DFT results

Task: estimate the r²SCAN result for CoWMo6 (space group C2/m, monoclinic) (remark: not the ground state).
Answer: average distance from W to its 8 nearest neighbors 2.713 Å and average distance from Co to its 8 nearest neighbors 2.713 Å

Task: estimate the HSE06+D3(BJ) result for SnVS4 (space group P2/m, monoclinic) (remark: doubtful: the cell isn't fully relaxed).
Answer: average volume per atom 19.5 Å³ per atom

Task: estimate the PBEsol result for Sn2PbSi5 (space group P-42m, tetragonal) (remark: without LO-TO splitting).
Answer: maximum zone-center phonon frequency (no LO-TO splitting) 421 1/cm

Task: estimate the PBEsol result for Fe4Sn3 (space group I4/mmm, tetragonal).
Answer: lowest optical phonon frequency at Γ (imaginary shown as negative) 35.08 1/cm

Q: What does SevenNet-l3i5 (machine-learned potential) give for BaZrSb2O8 (space group P-3m1)?
A: The lowest optical phonon frequency at Γ (imaginary shown as negative) is -63.09 1/cm.

Task: estimate the MACE-MPA-0 (machine-learned potential) result for In2AlAs2Sb (space group P3m1, trigonal).
Answer: lowest optical phonon frequency at Γ (imaginary shown as negative) 37.73 1/cm

Q: What does PET-OMAD-S (machine-learned potential) give for AlP (space group P42/mnm, tetragonal) (uniaxial [001] strain of +1.5%)?
A: The Tr(κ_L)/3 at 300 K is 37.95 W/mK, the κ_L perpendicular to c at 300 K is 32.77 W/mK, the lattice thermal conductivity parallel to c (300 K) is 48.33 W/mK and the isotopically pure lattice thermal conductivity κ_pure at 300 K, averaged over x, y and z is 37.95 W/mK.
Experimentally, unstrained AlP (F-43m) has a thermal conductivity of 0.9 W/(cm K) (300 K). Experimentally, unstrained AlP (zincblende, F-43m) has a thermal conductivity of 90 W/(m K) (298 K) and a thermal conductivity of 0.9 W/(cm K).

Task: estimate the HSE06 result for ordered Al0.25Ga0.75O (space group C2, monoclinic).
Answer: calculated bandgap energy 3.41 eV

Q: What does PET-OMat-S (machine-learned potential) give for Sc3FeO (space group Pm-3m) (-0.5% biaxial strain in the (111) plane)?
A: The average volume per atom is 17.3 Å³ per atom.

Q: What does r²SCAN give for LiMoOsAl (space group F-43m) (-1.2% biaxial strain in the (001) plane)?
A: The calculated density is 9.758 g/cm³, the mean nearest-neighbour distance is 2.606 Å, the shortest Li–neighbor distance in the first coordination shell is 2.606 Å, the maximum distance from Li to its first-shell neighbors is 2.606 Å and the (001) out-of-plane strain is 1.367 %.

Task: estimate the GFN1-xTB (tight binding) result for InGa3P3Sb (space group R3m, rhombohedral) (ε_biax = +1% in the (0001) plane) (remark: without LO-TO splitting).
Answer: maximum zone-center phonon frequency (no LO-TO splitting) 351 1/cm

Task: estimate the r²SCAN result for RaSnF6 (space group R-3, rhombohedral) (at 12 GPa).
Answer: static dielectric constant κ 6.7

Task: estimate the PBEsol result for Ti3Ta6Mo2W (space group Immm, orthorhombic).
Answer: bulk modulus B 194 GPa

Task: estimate the HSE06 result for BaRh3B2 (space group P6/mmm) (-1% biaxial strain in the (0001) plane).
Answer: average volume per atom 13.6 Å³ per atom

Q: What does MACE-MPA-0 (machine-learned potential) give for PdNiF6 (space group R-3, rhombohedral) (remark: without LO-TO splitting)?
A: The maximum zone-center phonon frequency (no LO-TO splitting) is 542 1/cm.

Task: estimate the PBEsol+D3(BJ) result for 3R beta-CuCNS (space group R3m, rhombohedral).
Answer: calculated bandgap energy 1.99 eV
When it is measured, the band gap is 3.6 eV (beta, hexagonal (rhombohedral), powder, UV-visible absorption).